Computed values

| compound | space group | functional | mean atomic volume [Å³ per atom] | lab value |
|---|---|---|---|---|
| ScRhGe | P4/nmm | r²SCAN | 17.4 | - |
| Co8Zn | No. 139 | r²SCAN | 11.1 | - |
| PdAu2Sn4 | No. 166 | r²SCAN | 23.0 | - |
| Ba4RhAgZn2 | No. 187 | r2SCAN+rVV10 | 37.8 | - |
| La2Ni7 | No. 194 | r²SCAN | 14.7 | volume 15.12 Å³/atom (diffraction) |
| SrCuSn4 | No. 11 | r²SCAN | 26.2 | - |
| CH4O2N2 | P212121 | r2SCAN+rVV10 | 7.9 | volume 8.18 Å³/atom (100 K, diffraction) |
| CoNi2IrAl4 | R-3m | r²SCAN | 12.3 | - |
| Mg6Ir | No. 63 | r²SCAN | 20.2 | - |
| Cu3AuZn6 | P21/m | r²SCAN | 13.4 | - |
| Bi7ScTi6O24 | P1 | r²SCAN | 12.7 | - |
| Ca2MgBiN | P4/mmm | r²SCAN | 21.2 | - |